Computed values

[SevenNet-0 (machine-learned potential)] In3Ga2P4As (Imm2), -1% biaxial strain in the (001) plane (remark: without LO-TO splitting): highest-frequency Γ mode without LO–TO splitting = 326 cm^-1
[PBEsol+D3(BJ)-ATM+SOC] trigonal IrSF (P3m1, no. 156) (remark: without LO-TO splitting): highest-frequency Γ mode without LO–TO splitting = 468 cm^-1
[r²SCAN] shcherbinaite (V2O5) (remark: without LO-TO splitting): highest-frequency Γ mode without LO–TO splitting = 1055 cm^-1; vs expt.: highest zone-centre phonon = 996 cm⁻¹ (layered V2O5 (PDF 41-1426), powder, operando Raman spectroscopy)
[r²SCAN] SrMoF6 (P312), +0.8% biaxial strain in the (11-20) plane (remark: without LO-TO splitting): highest-frequency Γ mode without LO–TO splitting = 614 cm^-1
[PET-MAD-S 1.6 (machine-learned potential)] KMgPCl6 (P312) (remark: without LO-TO splitting): highest-frequency Γ mode without LO–TO splitting = 367 cm^-1
[GGA-PBEsol] Rb2AuI (R3m) (remark: without LO-TO splitting): highest-frequency Γ mode without LO–TO splitting = 89 cm^-1
[HSE03] tetragonal Mn3FeAl4 (P4/mmm, no. 123) (remark: doubtful: it relaxed to a cell whose proportions differ from the given one's by over 8%; without LO-TO splitting): highest-frequency Γ mode without LO–TO splitting = 321 cm^-1
[DFT-LDA] trigonal GaGeO3 (P-31m, no. 162) (remark: without LO-TO splitting): highest-frequency Γ mode without LO–TO splitting = 776 cm^-1
[HSE] RbAlF4 (P4/mmm) (remark: without LO-TO splitting): highest-frequency Γ mode without LO–TO splitting = 670 cm^-1
[r²SCAN] tetragonal SrCuTeF (P4/nmm, no. 129) (remark: doubtful: two programs disagree under PBEsol; without LO-TO splitting): highest-frequency Γ mode without LO–TO splitting = 272 cm^-1
[HSE] rhombohedral Ti2N (R-3m, no. 166) (remark: without LO-TO splitting): highest-frequency Γ mode without LO–TO splitting = 638 cm^-1
[GGA-PBEsol] tetragonal HfAl2Mn3 (P4/mmm, no. 123), +1.8% shear strain between [100] and [001] (remark: doubtful: it relaxed to a cell whose proportions differ from the given one's by over 8%; without LO-TO splitting): highest-frequency Γ mode without LO–TO splitting = 324 cm^-1
[GGA-PBEsol] orthorhombic HfMoN2 (Pmmn, no. 59) (remark: without LO-TO splitting): highest-frequency Γ mode without LO–TO splitting = 600 cm^-1
[PET-MAD-S 1.6 (machine-learned potential)] Mg5ZnS2Te4 (P3m1), -1.2% biaxial strain in the (0001) plane (remark: without LO-TO splitting): highest-frequency Γ mode without LO–TO splitting = 374 cm^-1
[MACE-MPA-0 (machine-learned potential)] trigonal YAlO3 (P3m1, no. 156) (remark: without LO-TO splitting): highest-frequency Γ mode without LO–TO splitting = 746 cm^-1
[PET-OMAD-S (machine-learned potential)] rhombohedral ordered Hg0.2Cd0.8S0.2Se0.8 (R3m, no. 160), on the lattice of HgZn4SSe4 (remark: without LO-TO splitting): highest-frequency Γ mode without LO–TO splitting = 349 cm^-1
[HSE] CuO (P42/mmc) (remark: without LO-TO splitting): highest-frequency Γ mode without LO–TO splitting = 513 cm^-1; vs expt.: CuO (monoclinic tenorite, C2/c): highest zone-centre phonon = 633.5 cm⁻¹ (powder, in situ Raman)
[MACE-MPA-0 (machine-learned potential)] monoclinic Ag2CO3 (P21/m, no. 11), at 10 GPa (remark: without LO-TO splitting): highest-frequency Γ mode without LO–TO splitting = 1487 cm^-1
[PET-OMat-S (machine-learned potential)] hexagonal CaPtP (P63/mmc, no. 194) (remark: without LO-TO splitting): highest-frequency Γ mode without LO–TO splitting = 330 cm^-1
[PET-MAD-S 1.6+D3(BJ) (machine-learned potential)] trigonal NaGeP (P3m1, no. 156) (remark: without LO-TO splitting): highest-frequency Γ mode without LO–TO splitting = 368 cm^-1
[HSEsol] In2Se (P-3m1), -1.5% biaxial strain in the (11-20) plane (remark: without LO-TO splitting): highest-frequency Γ mode without LO–TO splitting = 136 cm^-1
[HSE] tetragonal WZnAl2 (I-4m2, no. 119), +1% biaxial strain in the (001) plane (remark: without LO-TO splitting): highest-frequency Γ mode without LO–TO splitting = 344 cm^-1
[vdW-DF3-opt2] trigonal SrCd2F6 (P-31m, no. 162) (remark: without LO-TO splitting): highest-frequency Γ mode without LO–TO splitting = 402 cm^-1
[GGA-PBEsol] Sn3Ge2Si3 (P3m1) (remark: without LO-TO splitting): highest-frequency Γ mode without LO–TO splitting = 363 cm^-1